In3GaP4 in No. 215, biaxially strained by -2% in the (001) plane | HSE06@PBE | theoretical energy gap: 1.60 eV; vs experiment: In0.75Ga0.25P (P63mc): band gap 1.6 eV (nanostructure, 10 K, photoluminescence assigned to band-to-band emission)
cinnabar-type mercury selenide, ε_biax = +1% in the (0001) plane, all other strains zero | PBE0@PBE | theoretical energy gap: 1.70 eV; vs experiment: unstrained HgSe (F-43m): band gap 0.0 eV (zero-gap material)
ZrSiC2 in No. 156 | HSE06@PBE | theoretical energy gap: 1.43 eV
LaYAl2O6 in No. 155 | r²SCAN | theoretical energy gap: 5.06 eV
SbGa2As3 in No. 44 | DFT-LDA (remark: doubtful: it relaxed to a cell whose proportions differ from the given one's by over 8%) | theoretical energy gap: 0.00 eV
Co4HfZrSi4 in No. 65, [001], [100] shear strain component = +6.75% | DFT-LDA | theoretical energy gap: 0.00 eV
Ba2ZrTiO6 in No. 225, under uniaxial strain of +3% in the [001] direction | DFT-LDA | theoretical energy gap: 2.25 eV; vs experiment: unstrained Ba2ZrTiO6 (alloy, Pm-3m): band gap 3.3 eV (diffuse reflectance)
Cd2ZnTe3 in No. 8 | GGA-PBE | theoretical energy gap: 0.60 eV
SnSiO4 in No. 65 | HSE | theoretical energy gap: 3.63 eV
In5N2As3 in No. 5, biaxially strained by -1% in the (001) plane | LAK | theoretical energy gap: 0.00 eV
NaLaScNbO6 in C2/m, +3% uniaxial strain along [100], other dimensions held | GGA-PBEsol | theoretical energy gap: 2.96 eV
W2S3Te in No. 164 | HSE06@PBE | theoretical energy gap: 0.69 eV